Simulation summary

Tl<sub>2</sub>Ga<sub>2</sub>S<sub>3</sub>Se (Pm) was studied in DFT-PBE, where its m<sub>e</sub>* equals 0.38 m_0.
Within rVV10, Sn<sub>2</sub>SSe (Amm2) is found to have a mass per unit volume of 5.394 g/cm3, an average nearest-neighbour interatomic distance of 2.693 Å, a lattice parameter a of 4.265 Å, a b lattice parameter of 4.245 Å, a lattice parameter c of 11.85 Å and an average of the 5 shortest interatomic distances from the Sn site of 2.952 Å.
Within DFT-PBEsol, C15 SrAl<sub>2</sub> is found to have a V/N of 23.0 A^3/atom.
IrCo3 (P-6m2) was studied in DFT-r2SCAN, where its magnetization M equals 0.00 μB per atom.
Within DFT-PBE, sinoite (disilicon dinitride oxide) ((001) in-plane biaxial strain of +0.5%) is found to have a lattice parameter a of 9.011 Å, a b lattice parameter of 5.577 Å, a lattice parameter c of 4.891 Å, a mass per unit volume of 2.707 g/cm3, an average nearest-neighbour interatomic distance of 1.680 Å and a minimum first-shell distance around Si of 1.643 Å. In experiments on Si2N2O (Cmc21), a = 8.872, b = 5.492, c = 4.849 Å (diffraction, on the paper's own axes). In experiments on unstrained Si2N2O (sinoite, Cmc21), the density is 2.84 g/cm³ (calculated from X-ray cell).
rhenium bismuth oxide (ReBiO<sub>4</sub>) (Cmcm) was studied in DFT (LDA), where its distance from rhenium to the furthest atom in its first coordination sphere equals 2.013 Å.
Within rev-vdW-DF2, L12-ordered NiPd<sub>3</sub> is found to have a V/N of 14.0 A^3/atom.
iron (Fm-3m) ((110) in-plane biaxial strain of +3%) was studied in DFT-PBE, where its V/N equals 10.9 A^3/atom. In experiments on unstrained Fe (Fm-3m), the volume is 11.58 Å³/atom (diffraction).
intermetallic GdAuIn<sub>4</sub> (Cmcm) was studied in PBE+U, where its magnetization M equals 0.00 μB per atom.
Within RPBE, rubidium ruthenium oxide (RbRu<sub>2</sub>O<sub>6</sub>) (Fd-3m) (remark: doubtful: it includes the strain energy of another functional's geometry) is found to have an E<sub>form</sub> of -1.08 eV per atom.
Within GW (G0W0 from PBE), 2H-tungsten diselenide is found to have a calculated direct band gap of 1.971 eV. Experiment gives WSe2 (P63/mmc) a smallest direct gap of 1.62 eV (300 K, piezoreflectance).
A 2D sheet of titanium tin sulfide (TiSnS<sub>4</sub>) (strained +1.2% along both in-plane axes) was studied in PW91, where its strain-induced change in total energy equals 2.635 meV atom⁻¹ and its mean in-plane 2D stress (positive = tensile) equals 0.923 N/m.
half-Heusler ScPdSb (F-43m) was studied in DFT (LDA), where its mass per unit volume equals 7.451 g/cm3, its average nearest-neighbour interatomic distance equals 2.704 Å, its lattice parameter a equals 6.244 Å and its average of the 8 shortest interatomic distances from the Pd site equals 2.704 Å.
calcium lead fluoride (CaPbF<sub>4</sub>) (P4/mmm) was studied in DFT (LDA), where its harmonic average of the effective mass of holes over crystal directions equals 2.235 m_0.
Mg<sub>2</sub>SnSiN<sub>4</sub> (I-4) was studied in PET-OMat-S+D3(BJ) (machine-learned potential) (remark: without LO-TO splitting), where its highest optical phonon frequency at Γ equals 769 cm-1.
Within DFT-PBEsol, Hf<sub>4</sub>C<sub>3</sub>N (Pm-3m) is found to have a V/N of 12.0 A^3/atom.